We ran PBEsol on In4AgAu7Bi2Sb2 (space group Cm) and found that its formation energy is -0.11 eV per atom.
When the (0001) surface of Fe4CoGa2 (space group R-3m) (5.8 Å film) is calculated with LDA, the D(E) averaged from about 0.2 eV below to about 0.2 eV above EF is 1.070 states/eV per atom, the near-EF spin polarization is -66.78 % and the largest on-site spin moment is 2.479 μB.
When a neutral Cu vacancy defect (next to 6 Al and 6 Cu) in Ag2Cu2Al3 (space group R3m, #160) (28-atom supercell, referenced to the pure elements) is calculated with r2SCAN, the formation enthalpy is 0.89 eV.
We ran PBEsol on CeAgPb(10-10) (space group P63mc, #186) (slab thickness = 8.4 Å) and found that its workfunction is 4.32 eV.
When N substituting for C (next to 2 Ti and 4 Zr) in ZrTi2C3 (space group I4/mmm) (1 in 15) is calculated with r2SCAN, the cell length a is 3.166 Å, the c lattice constant is 13.37 Å, the mean dopant–neighbour distance over the 6 closest atoms is 2.255 Å and the relative change in volume per atom is -0.462 %.
We ran HSE06 on scheelite LuVO4 and found that its computed largest eigenvalue gap in the neighborhood of the Fermi level is 4.153 eV and its computed energy separation between the highest filled and lowest empty states is 4.153 eV. Measurements on LuVO4 (I41/amd) find a band gap of 3.8 eV (single crystal).
We ran LDA on SiSe2 (space group P21/c, #14) (remark: doubtful: it includes the strain energy of another functional's geometry) and found that its formation energy is -0.38 eV per atom. When SiSe2 (Ibam) is measured, the formation enthalpy is -180 kJ/mol (298 K, thermochemical tables).
We ran HSEsol on RhNi3 (space group I4/mmm) (remark: doubtful: the cells may be in different spin or electronic states, so their differences needn't come from the stated change) and found that its magnetic moment per atom is 0.96 Bohr magnetons per atom.
We ran OFR2 on wurtzite-stannite Cu2HgSiSe4 and found that its computed energy separation between the highest filled and lowest empty states is 0.096 eV.
We ran PBEsol on Rh2Sb(100) (space group Pnma, #62) (slab thickness = 5.7 Å) and found that its D(E) averaged from about 0.4 eV below to about 0.4 eV above EF is 1.000 states/eV per atom.
We ran PET-OMAD-S (machine-learned potential) on In5AsSb4 (space group R-3m, #166) and found that its elastic constant C44 is 33.34 GPa, its νH is 0.358, its vL (polycrystal) is 3.283 km s⁻¹, its transverse wave speed cT in a polycrystalline solid is 1.543 km s⁻¹ and its Debye temperature from elastic wave velocities is 173.6 K.
When Zr substituting for Ta in Ba4Ta2O9 (space group P63/m, #176) (substituted fraction x = 1/4) is calculated with r2SCAN, the net spin magnetisation per cell is 1 μB and the largest on-site spin moment is 0.492 μB.
We ran r2SCAN on Cd substituting for vanadium in monazite-type LaVO4 (substituted fraction x = 1/4) and found that its substitution energy E_sub is 11.48 eV.
We ran v2-sregTM on a film, in (001) orientation, of Ru2Co3 (approx. thickness: 13 Å, orientation: {110} (parent cubic basis), substitution: Ir for outermost Ru) and found that its workfunction is 4.91 eV.
When the (10-10) surface of ZrNiAl (space group P-62m) (5.9 Å film) is calculated with PBEsol, the workfunction is 3.66 eV.
We ran PET-OMAD-S (machine-learned potential) on a neutral Pt vacancy (site 1 of 3) in La2Pt4Al3Sn (space group P-4m2) (30-atom cell, from the pure elements) and found that its formation enthalpy is 1.97 eV.
When ScPd4Ga2Al (space group R-3m, #166) is calculated with r2SCAN, the computed VBM–CBM gap is 0.00 eV.
When Cl substituting for S (site 2 of 3) in Mo3VS6Se2 (space group P-6m2, #187) (substituted fraction x = 1/18) is calculated with rVV10, the D(E) averaged from about 0.4 eV below to about 0.4 eV above EF is 0.342 states/eV per atom and the largest on-site spin moment is 0.835 μB.
When Ti4NbGa3(100) (space group I4/mcm, #140) (slab thickness = 10.1 Å) is calculated with PBEsol, the computed VBM–CBM gap is 0.00 eV.
We ran HSE06 on Pd8InGa2(001) (space group Immm, #71) (slab thickness = 6.1 Å) and found that its computed VBM–CBM gap is 0.00 eV.
We ran rVV10 on a neutral Ga self-interstitial in In7GaSe8 (space group P3m1, #156) (48-atom supercell, referenced to the pure elements) and found that its formation enthalpy is 0.99 eV.
We ran PET-OMAD-S (machine-learned potential) on Li4Sr4AsP3 (space group Pm, #6) and found that its VRH shear modulus G is 28.88 GPa, its VRH Young's modulus is 70.39 GPa, its highest zone-center phonon frequency of the computed cell is 371.1 1/cm, its energy relative to the composition-weighted average of LiSrAs and LiSrP in their Pnma forms is 1.498 meV per atom, its νH is 0.219 and its vL (polycrystal) is 4.760 km s⁻¹.
We ran PBEsol+DMFT on Fe substituting for Mn in hexagonal MnCoGe (space group P63/mmc) (8.33% Fe) and found that its largest persistent d-electron local moment in the paramagnet is 3.157 μB and its maximum short-time (τ = 0) d-shell moment is 3.393 μB.
We ran r2SCAN on Pd2NiF8 (space group C2/m) (remark: not the ground state) and found that its computed VBM–CBM gap is 0.00 eV.
We ran mBEEF on Sn5Si3Ge2 (space group Cm, #8) (remark: doubtful: it includes the strain energy of another functional's geometry) and found that its formation energy is 0.14 eV per atom.
We ran HSE06 on Co2PtNi8 (space group C2/m) (remark: doubtful: the cells may be in different spin or electronic states, so their differences needn't come from the stated change) and found that its D(E) averaged from about 0.4 eV below to about 0.4 eV above EF is 0.366 states/eV per atom, its near-EF spin polarization is -42.87 % and its largest on-site spin moment is 2.146 μB.
When a neutral Mn vacancy defect in MnCoB2 (space group Pmc21, #26) (32-atom supercell, referenced to the pure elements) is calculated with r2SCAN, the formation enthalpy is 2.18 eV.
We ran r2SCAN on the (11-20) surface of IrCo4Ni2 (space group R3m) (5.1 Å film) and found that its workfunction is 4.50 eV.
When V6WO12 (space group R-3, #148) is calculated with PBEsol+DMFT, the largest persistent d-electron local moment in the paramagnet is 1.941 μB and the maximum short-time (τ = 0) d-shell moment is 2.151 μB.
When Zr4S3OH4Br4 (space group R3m, #160) is calculated with LDA (remark: doubtful: it includes the strain energy of another functional's geometry), the formation energy is -1.73 eV per atom.
We ran PBEsol on V4W5 (space group C2/m, #12) (remark: without LO-TO splitting) and found that its highest optical phonon frequency at Γ is 302 1/cm.
When GeBi2S2Te2 (space group R3m, #160) is calculated with rVV10, the conduction-band effective mass is 0.30 m_e.